First-principles data

Q: What does PBE0@PBE give for Sn3GeSSe7 [Pm] (remark: doubtful: the step to a band edge, which was taken from another method's bands, may not hold here)?
A: The computed direct band gap is 1.438 eV.

Task: estimate the PBE+D3(BJ) result for a Se atom occupying a S lattice site (site 1 of 6) in PdTiMoS6 [Cm] (substitution level 1/30).
Answer: unit-cell parameter a 11.40 Å, b 3.148 Å, cell parameter along the c axis 9.653 Å, average bond length at the dopant site (3 nearest neighbors) 2.609 Å and volume change per atom 0.481 %

Task: estimate the PBE result for a (100) film of MoPt (about 9 Å thick ({0001} on the underlying hexagonal axes), with Ni for the outermost Mo).
Answer: density of states N(E) averaged over approximately E_F ± 0.2 eV 1.163 states/eV per atom, spin polarisation in the vicinity of the Fermi level -8.89 % and maximum site-projected spin moment 0.148 μB

Q: What does PBE give for a Se atom occupying a S lattice site (next to 1 Mo and 2 W) in a sheet of ordered W0.5Mo0.5S2 (substitution level 1/24) (remark: doubtful)?
A: The E_vac − E_VBM is 5.66 eV.

Task: estimate the HSE06 result for a (101)-oriented surface of lanthanum oxytelluride (La2O2Te) [I4/mmm] (film thickness 7.9 Å).
Answer: CBM depth below vacuum 1.09 eV

Task: estimate the PBE result for Sr2HfTiO6 [Fm-3m] (remark: doubtful: the cell and its end members may not have kept one structure).
Answer: mixing enthalpy with respect to Pm-3m SrTiO3 and Pm-3m SrHfO3 4.329 meV atom⁻¹

Q: What does LDA give for a (111)-oriented surface of vacancy-ordered double perovskite cesium tin(IV) chloride [Fm-3m] (film thickness 6.2 Å)?
A: The CBM depth below vacuum is 4.29 eV.

Task: estimate the PBEsol result for the (110) surface of YScN2 [P4/mmm] (4.7 Å film).
Answer: E_vac − E_VBM 2.84 eV

In experiments on bulk NaSbO3 (ilmenite, R-3), the band gap is 3.6 eV.
Q: What does PBE+D3(BJ) give for a (10-11)-oriented surface of ilmenite sodium antimonate [R-3] (film thickness 9.0 Å)?
A: The computed direct band gap is 1.752 eV.

Q: What does PBEsol give for a neutral Ge-on-Si antisite (next to 1 Ge, 4 Si and 5 W) in ordered WGe0.5Si1.5 [Cmmm] (supercell of 24 atoms)?
A: The density of states N(E) averaged over approximately E_F ± 0.4 eV is 0.169 states/eV per atom.

In experiments on SnSe0.25S0.75 (alloy, orthorhombic, Pnma), the smallest direct gap is 1.2 eV (film, UV-Vis transmission).
Task: estimate the HSE06@PBE result for an ultrathin sheet of ordered SnSe0.25S0.75 [Pm] (number of layers: 2).
Answer: computed direct band gap 1.357 eV

Task: estimate the PBE result for a Nb atom occupying a Hf lattice site (6-fold site) in Hf2Zr2N3 [R3m] (substitution level 1/8).
Answer: unit-cell parameter a 3.220 Å, cell parameter along the c axis 31.81 Å, average bond length at the dopant site (6 nearest neighbors) 2.264 Å and volume change per atom -0.438 %

Q: What does PW91 give for rock-salt tungsten carbide?
A: The density of states N(E) averaged over approximately E_F ± 0.4 eV is 0.512 states/eV per atom.

Task: estimate the PBEsol result for the (101) surface of CuAl2-type CrSb2 [I4/mcm] (10.6 Å film).
Answer: density of states N(E) averaged over approximately E_F ± 0.4 eV 0.809 states/eV per atom, spin polarisation in the vicinity of the Fermi level 22.69 % and maximum site-projected spin moment 2.730 μB

Task: estimate the PBEsol result for a neutral Pt monovacancy in PtPdTe4 [P21/c] (24-site supercell, all Δμ = 0 relative to the elemental phases).
Answer: defect formation enthalpy ΔH_f 0.89 eV

Q: What does MACE-MPA-0+D3(BJ) (machine-learned potential) give for an ultrathin sheet of ordered InSe0.5S0.5 [R3m] (number of layers: 3)?
A: The energy of cleavage is 0.26 J/m2.